Simulation summary

With r2SCAN, we obtain for RhPd2Cu5 (space group I4/mmm) a density of states within about 0.4 eV of the Fermi energy of 0.865 states/eV per atom.
With SCAN+rVV10, we obtain for the neutral As vacancy (site 2 of 2) in seligmannite CuPbAsS3 (supercell of 24 atoms) (remark: doubtful: the moment doesn't fit the electron count, so bands are partly filled on this k-mesh) a total spin magnetic moment of the cell of 2.151 μ_B and a maximum local spin moment of 0.283 μ_B.
Calculations on neutral In on the Ga site (site 1 of 4) in InGa4AlSb6 (space group Pm, monoclinic) (relative to the pure elements, supercell of 24 atoms) with r2SCAN yield an energy of formation of 0.08 eV.
Calculations on S-site P (next to 2 Hf and 1 Zr) in HfZr2S3Te3 (space group P1, triclinic) (1 in every 12 substituted) with r2SCAN+D3(BJ) yield a density of states within about 0.4 eV of the Fermi energy of 0.160 states/eV per atom.
With LDA, we obtain for SrRh2Ga2 (space group Cmme) a density of states within about 0.4 eV of the Fermi energy of 0.410 states/eV per atom.
Calculations on the neutral Se vacancy in TeSe2 (space group C2, monoclinic) (Te-rich case, periodic cell with 24 atoms) with r2SCAN+D3(BJ) yield an energy of formation of 1.15 eV.
Calculations on Pt-site Zn in WRhPtNi (space group I-4m2, tetragonal) (1 in every 8 substituted) with r2SCAN yield a unit-cell edge length a of 3.790 Å, a lattice constant c of 7.599 Å, an average distance from the impurity site to the 12 nearest atoms of 2.662 Å and a relative change in volume per atom of -0.384 %.
With PET-OMAD-S (machine-learned potential), we obtain for the neutral Hf vacancy (site 3 of 3) in Hf3NbAl2C2 (space group P3m1, trigonal) (relative to the pure elements, supercell of 32 atoms) an energy of formation of 5.22 eV.
Calculations on Rb-site Cs (4-fold site) in Rb2PdO2 (space group Cmc21, orthorhombic) (1 in every 12 substituted) with PBEsol yield a ΔE_sub of 0.15 eV.
Calculations on ScZr7 (space group Immm, orthorhombic) with PBEsol (remark: without LO-TO splitting) yield a highest optical phonon frequency at Γ of 179 cm⁻¹.
Calculations on the neutral H vacancy in hexagonal LaH3O3 (supercell of 28 atoms) with r2SCAN yield a mean outward NN displacement Δr around the defect of 0.098 Å and a largest displacement magnitude among host-lattice atoms of 0.120 Å.
Calculations on HfTaNb4N6 (space group P-6m2, hexagonal) with r2SCAN yield a unit-cell edge length a of 2.989 Å and a lattice constant c of 16.73 Å.
With r2SCAN, we obtain for Sc substituting for Ca in SrCaRh2Ge2 (space group P4mm) (1 in 4) a ΔE_sub of -0.11 eV.
Calculations on a neutral native Zn interstitial in ZnNi2Se4 (space group I41/amd, tetragonal) (relative to the pure elements, supercell of 28 atoms) with PET-OMat-S (machine-learned potential) (remark: doubtful: a label or description may not fit the structure that was computed) yield an energy of formation of -0.07 eV.
Measurements on bulk SmSF (P4/nmm) find a band gap of 2.53 eV (optical absorption edge). With HISS, we obtain for the (100) surface of SmSF (space group P4/nmm, tetragonal) (film thickness 3.9 Å) (remark: doubtful) a computed E_gap of 3.25 eV.
With HSE06, we obtain for the (010) surface of SnSiGe2 (space group Pmc21, orthorhombic) (hydrogen-terminated film, 21.3 Å thick) a computed smallest valence-to-conduction band gap at the same k-point of 0.802 eV.
Calculations on the (110) surface of MoGaO4 (space group I41md, tetragonal) (film thickness 9.2 Å) with HSE03 yield a maximum local spin moment of 0.916 μ_B.
With HSEsol, we obtain for the (100) surface of BaAg2GaGe (space group P4/nmm, tetragonal) (film thickness 6.8 Å) (remark: doubtful: it includes the strain energy of another functional's geometry) a γ_surf of 0.83 J m⁻².
Calculations on a (100) slab of Sr2NiO3Cl (≈8 Å thick, Ni → V substitution at the outermost Ni sites) with HSE12 yield an ionization potential of 5.30 eV.
With PBEsol+DMFT, we obtain for BaRuAs (space group P4/nmm, tetragonal) a computed E_gap of 0.00 eV.
Calculations on Ir substituting for Co (8-fold site) in Co3Cu2Al8 (space group Cmmm) (1 in 6) with r2SCAN yield a density of states within about 0.4 eV of the Fermi energy of 0.334 states/eV per atom.
Calculations on the (100) surface of PuIr2Si2 (space group P4/nmm) (4.1 Å film) with PBEsol (remark: not the ground state) yield a vacuum work function of 4.32 eV.
Calculations on the (100) surface of Sr2MnO3Cl (space group P4/nmm) (9.6 Å film) with PBEsol yield a vacuum work function of 3.07 eV.
Measurements on ZnSiO3 (phase not stated) find a formation enthalpy of -1262 kJ/mol. Calculations on zinc metasilicate (ZnSiO3) (space group Pnma, orthorhombic) with PBEsol yield a formation energy per atom of -2.14 eV/atom.
With MS2, we obtain for a neutral Pt vacancy (next to 4 Ag and 8 Pt) in ZrPt6Ag (space group P4/mmm) (32-atom cell) a density of states within about 0.4 eV of the Fermi energy of 0.773 states/eV per atom.
With LAK, we obtain for Cd-site Hg (site 4 of 7) in Cd7S6Se (space group P1, triclinic) (1 in every 14 substituted) (remark: doubtful: it includes the strain energy of another functional's geometry) a ΔE_sub of 1.78 eV.
With M06-SX, we obtain for Li3IrO4 (space group P-1, triclinic) (remark: doubtful) a computed largest energy gap near the Fermi level of 2.623 eV.
Calculations on MgTbNi (space group Cmcm, orthorhombic) with r2SCAN yield a net magnetization of 2.11 Bohr magnetons per atom.
With PBEsol, we obtain for Pt substituting for Au (site 4 of 4) in Au4In3Sn3 (space group P3m1) (25% Pt) a density of states within about 0.4 eV of the Fermi energy of 0.348 states/eV per atom.
Calculations on a nanosheet of Nb2Mo3S7Se3 (space group Cm, monoclinic) (number of layers: 2) with SOGGA yield a computed E_gap of 0.00 eV.
With HSE06, we obtain for FePdMnNi (space group C2/m, monoclinic) a density of states within about 0.4 eV of the Fermi energy of 0.350 states/eV per atom, a spin polarisation of the electronic states near the Fermi level of -25.80 % and a maximum local spin moment of 3.818 μ_B.
Calculations on the (010) surface of Ba3Au4Cu2 (space group C2/m, monoclinic) (film thickness 9.2 Å) with r2SCAN yield an average nearest-neighbor distance of 2.813 Å, an extent of the slab's atomic coordinates along the surface normal of 6.918 Å and a shortest interatomic distance of 2.548 Å.